Computed values

* Al6SbP2As3 [P31m]: PBEsol energy of formation -0.41 eV per atom
* Mn2LaSi2 [#139]: PBE density of states within about 0.2 eV of the Fermi level 0.610 states/eV per atom, spin polarisation near the Fermi level -12.48 %, largest spin moment on one atom 1.885 μB [observed: ordered moment 2.4 μB (for Mn, 2 K, neutron diffraction)]